DFT results

Task: estimate the PET-MAD-S 1.6 (machine-learned potential) result for Ti2HfCN2 (space group I4/mmm).
Answer: softest optical mode frequency at q = 0 (negative if unstable) 162.1 cm-1

Q: What does PBE+D3(BJ) give for monoclinic W2MoNbS3Se5 (space group #6)?
A: The formation energy is -0.79 eV per atom.

Task: estimate the revPBE+D3 result for the (10-10) surface of wurtzite GaP (space group P63mc) (13.4 Å film).
Answer: E_vac − E_VBM 5.13 eV
Experiment gives GaP (F-43m) an ionisation energy of 5.86 eV.

Task: estimate the BLYP result for a (0001)-oriented surface of A-type yttrium oxide (thickness t = 11.6 Å).
Answer: electron affinity (EA) 1.91 eV
In the lab, Y2O3 (Ia-3) shows an electron affinity of 1.84 eV.

Task: estimate the PBEsol result for a (0001) film of Mn3Ir (about 8 Å thick, with Al for the outermost Mn).
Answer: work function Φ 4.72 eV

Task: estimate the r2SCAN result for tetragonal NiCo2Fe2Ru (space group #107) (remark: doubtful: it includes the strain energy of another functional's geometry).
Answer: RuFe2Ni3–RuFe2Co3 mixing energy (P4/mmm endmembers as reference) 105.2 meV per atom

Task: estimate the PBE result for monoclinic SnGeSiN4 (space group #11).
Answer: average distance from Sn to its 4 nearest neighbors 2.028 Å

Task: estimate the rev-vdW-DF2 result for SeS3 (space group Cmc21).
Answer: mean density of states in a window of roughly ±0.4 eV centred on EF 0.468 states/eV per atom

Q: What does PBE give for the (110) surface of MgO (space group Fm-3m) (10.5 Å film)?
A: The electron affinity (EA) is 2.62 eV.
When MgO (rocksalt, Fm-3m) is measured, the electron affinity is 0.85 eV (300 K).

Task: estimate the SevenNet-0 (machine-learned potential) result for monoclinic In3YO6 (space group #6).
Answer: formation energy -2.00 eV per atom

Task: estimate the LDA result for body-centered cubic silver (remark: doubtful).
Answer: mean density of states in a window of roughly ±0.4 eV centred on EF 0.260 states/eV per atom

Task: estimate the LAK result for a (100)-oriented surface of Th2S3-type titanium(III) oxide (thickness t = 7.9 Å).
Answer: calculated E_gap 0.00 eV
Experimentally, bulk Ti2O3 (corundum, R-3c) has a band gap of 0.2 eV (optical conductivity).

Q: What does PBE give for a (100)-oriented surface of monoclinic CoRuSi2 (space group #4) (thickness t = 4.6 Å)?
A: The calculated E_gap is 0.00 eV.

Q: What does PBEsol+D3(BJ) give for neutral In on the Ga site in trigonal ordered In0.75Ga0.25Te0.25Se0.75 (space group #156) (supercell of 32 atoms)?
A: The calculated largest gap near EF is 0.279 eV and the calculated electronic gap between occupied and empty levels is 0.279 eV.

Task: estimate the PBEsol result for a (100)-oriented surface of tetragonal Ca4PSbO (space group #107) (thickness t = 9.1 Å).
Answer: electron affinity (EA) 2.33 eV

Task: estimate the PBEsol result for monoclinic V2FeMnLi2O8 (space group #12).
Answer: formation energy -2.06 eV per atom